First-principles data

Zr3Ge2SiN8 [Imm2, no. 44], neutral missing Ge atom, 28-atom cell | HSE06 hybrid DFT (remark: doubtful: the cell, or its vacuum, may be too small for this result) | calculated largest eigenvalue gap in the neighborhood of the Fermi level: 2.306 eV | calculated gap between the highest occupied and lowest unoccupied levels: 2.306 eV
NbSe2Cl2 [P-1], Ti substituting for Nb, 1 in 6 | TPSSh | calculated largest eigenvalue gap in the neighborhood of the Fermi level: 1.190 eV | calculated gap between the highest occupied and lowest unoccupied levels: 1.190 eV | M_tot per cell: 1 μB | highest spin magnetic moment among all atomic sites: 0.451 μB
Zn3S2Te [P3m1, no. 156], substitutional I impurity at the S site (site 1 of 2), 5.56% I | r2SCAN meta-GGA | calculated largest eigenvalue gap in the neighborhood of the Fermi level: 0.780 eV | calculated gap between the highest occupied and lowest unoccupied levels: 0.000 eV
In4Ga2P5As [Cm, no. 8], substitutional Se impurity at the P site (site 2 of 5), 1 in 15 | HSE06 hybrid DFT | calculated largest eigenvalue gap in the neighborhood of the Fermi level: 1.251 eV | calculated gap between the highest occupied and lowest unoccupied levels: 0.000 eV
InGa2AlP4 [Pmm2, no. 25], substitutional Cd impurity at the In site, 1 in 4 | GGA-PBEsol | calculated largest eigenvalue gap in the neighborhood of the Fermi level: 1.285 eV | calculated gap between the highest occupied and lowest unoccupied levels: 0.000 eV
La3CuSiSe7 [P63, no. 173], substitutional Bi impurity at the Se site (site 2 of 3), 1 in 14 | HSE06 hybrid DFT | calculated largest eigenvalue gap in the neighborhood of the Fermi level: 1.320 eV | calculated gap between the highest occupied and lowest unoccupied levels: 0.000 eV
Ga3AlSe4 [P63mc, no. 186], neutral missing Al atom, 48-atom cell | rVV10 | calculated largest eigenvalue gap in the neighborhood of the Fermi level: 0.535 eV | calculated gap between the highest occupied and lowest unoccupied levels: 0.000 eV
ZnN6 [C2] | GGA-PBEsol | calculated largest eigenvalue gap in the neighborhood of the Fermi level: 3.496 eV | calculated gap between the highest occupied and lowest unoccupied levels: 3.496 eV
zinc-blende aluminum antimonide, substitutional Ru impurity at the Al site, 1 in 16 | r2SCAN+D3(BJ)-ATM | calculated largest eigenvalue gap in the neighborhood of the Fermi level: 0.432 eV | calculated gap between the highest occupied and lowest unoccupied levels: 0.000 eV; vs expt.: undoped AlSb (sphalerite, F-43m): band gap = 1.58 eV (300 K, indirect)
yttrium fluoroselenide [P-6m2, no. 187], substitutional Zr impurity at the Y site, 1 in 8 | HISS | calculated largest eigenvalue gap in the neighborhood of the Fermi level: 1.474 eV | calculated gap between the highest occupied and lowest unoccupied levels: 0.434 eV | highest spin magnetic moment among all atomic sites: 0.496 μB
antifluorite lithium oxide, substitutional Sn impurity at the Li site, 6.25% Sn | HSE12 (remark: doubtful) | calculated largest eigenvalue gap in the neighborhood of the Fermi level: 1.346 eV; vs expt.: undoped Li2O (Fm-3m): band gap = 8.0 eV
Cd3ZnO4 [Cmmm, no. 65], neutral missing O atom (next to 4 Cd and 2 Zn), 32-atom cell | HSE06 hybrid DFT | calculated largest eigenvalue gap in the neighborhood of the Fermi level: 0.880 eV | calculated gap between the highest occupied and lowest unoccupied levels: 0.880 eV; vs expt.: undoped Cd3ZnO4 (alloy, Fm-3m): optical gap = 2.8 eV
Cd2Hg2Zn3Te7 [Cm, no. 8], neutral missing Te atom (site 5 of 7), 42-atom cell | HSE06 hybrid DFT | calculated largest eigenvalue gap in the neighborhood of the Fermi level: 1.073 eV | calculated gap between the highest occupied and lowest unoccupied levels: 1.073 eV
Ba2SrCl6 [Immm, no. 71] | HISS | calculated largest eigenvalue gap in the neighborhood of the Fermi level: 7.401 eV | calculated gap between the highest occupied and lowest unoccupied levels: 7.401 eV
RbLi2SbSe4 [I-42m, no. 121] | AM05 | calculated largest eigenvalue gap in the neighborhood of the Fermi level: 1.470 eV | calculated gap between the highest occupied and lowest unoccupied levels: 1.470 eV
TlAsTe2 [R3m] | HSE06 hybrid DFT | calculated largest eigenvalue gap in the neighborhood of the Fermi level: 0.723 eV | calculated gap between the highest occupied and lowest unoccupied levels: 0.723 eV; vs expt.: TlAsTe2 (amorphous): optical gap = 0.62 eV (300 K)
GaAl4BN6 [P3, no. 143], neutral missing B atom, 72-atom cell | DFT-LDA | calculated largest eigenvalue gap in the neighborhood of the Fermi level: 3.042 eV | calculated gap between the highest occupied and lowest unoccupied levels: 0.241 eV
BaSr5O6 [C2/m, no. 12] | DFT-LDA | calculated largest eigenvalue gap in the neighborhood of the Fermi level: 2.723 eV | calculated gap between the highest occupied and lowest unoccupied levels: 2.723 eV
Ga7N2P5 [I-4m2] | RS-DDH | calculated largest eigenvalue gap in the neighborhood of the Fermi level: 1.087 eV | calculated gap between the highest occupied and lowest unoccupied levels: 1.087 eV
MgSc2GeO6 [R3, no. 146] | HSE06 hybrid DFT | calculated largest eigenvalue gap in the neighborhood of the Fermi level: 6.284 eV | calculated gap between the highest occupied and lowest unoccupied levels: 6.284 eV
tellurium tetraiodide [P-1, no. 2] | rVV10 | calculated largest eigenvalue gap in the neighborhood of the Fermi level: 0.992 eV | calculated gap between the highest occupied and lowest unoccupied levels: 0.992 eV
Y2CrMnO6 [P21/c, no. 14], neutral antisite Cr on the Y sublattice, 40-atom cell | HSE06 hybrid DFT (remark: not the ground state) | calculated largest eigenvalue gap in the neighborhood of the Fermi level: 2.187 eV | calculated gap between the highest occupied and lowest unoccupied levels: 2.187 eV | M_tot per cell: 31 μB | highest spin magnetic moment among all atomic sites: 3.487 μB
Pb3S2Se [P4/mmm, no. 123] | HISS | calculated largest eigenvalue gap in the neighborhood of the Fermi level: 0.892 eV | calculated gap between the highest occupied and lowest unoccupied levels: 0.892 eV
zinc-blende cadmium telluride | GGA-PBEsol | calculated largest eigenvalue gap in the neighborhood of the Fermi level: 0.646 eV | calculated gap between the highest occupied and lowest unoccupied levels: 0.646 eV; vs expt.: band gap = 1.5 eV (bulk)
Ga6Al2Se5S3 [P3m1, no. 156], neutral missing Se atom (site 4 of 5), 48-atom cell | HSE06+D3(BJ) | calculated largest eigenvalue gap in the neighborhood of the Fermi level: 0.971 eV | calculated gap between the highest occupied and lowest unoccupied levels: 0.971 eV
Cs2Li4AsSb [Pmm2, no. 25], substitutional Zn impurity at the Li site (next to 1 As, 3 Li and 2 Sb), 1 in 16 | r2SCAN meta-GGA | calculated largest eigenvalue gap in the neighborhood of the Fermi level: 0.638 eV | calculated gap between the highest occupied and lowest unoccupied levels: 0.106 eV
pyrite-type GeN2 | DFT-LDA | calculated largest eigenvalue gap in the neighborhood of the Fermi level: 2.529 eV | calculated gap between the highest occupied and lowest unoccupied levels: 2.529 eV
Hf3S2SeTe3, neutral missing Se atom in a sheet, 36-atom cell | HSE12 (remark: doubtful: the k-mesh, or the interpolation on it, may be too coarse) | calculated largest eigenvalue gap in the neighborhood of the Fermi level: 0.655 eV | M_tot per cell: 2 μB | highest spin magnetic moment among all atomic sites: 0.128 μB
silicon [C2/m, no. 12] | DD-r2SCANH | calculated largest eigenvalue gap in the neighborhood of the Fermi level: 1.308 eV | calculated gap between the highest occupied and lowest unoccupied levels: 1.308 eV; vs expt.: Si (crystalline, Fd-3m): band gap = 1.1 eV
3C-silicon carbide, substitutional vanadium impurity at the Si site, 3.7% V | TPSSh | calculated largest eigenvalue gap in the neighborhood of the Fermi level: 1.499 eV | calculated gap between the highest occupied and lowest unoccupied levels: 0.000 eV | M_tot per cell: 1 μB | highest spin magnetic moment among all atomic sites: 0.703 μB; vs expt.: undoped SiC (3C, F-43m): band gap = 2.2 eV (bulk)
arsenic tritelluride, two-dimensional structure | HSE06 hybrid DFT | calculated largest eigenvalue gap in the neighborhood of the Fermi level: 0.937 eV | calculated gap between the highest occupied and lowest unoccupied levels: 0.937 eV
In7GaTe2Se6 [Pm, no. 6], neutral missing In atom (site 2 of 7), 32-atom cell | HSE06+D3(BJ) | calculated largest eigenvalue gap in the neighborhood of the Fermi level: 0.953 eV | calculated gap between the highest occupied and lowest unoccupied levels: 0.000 eV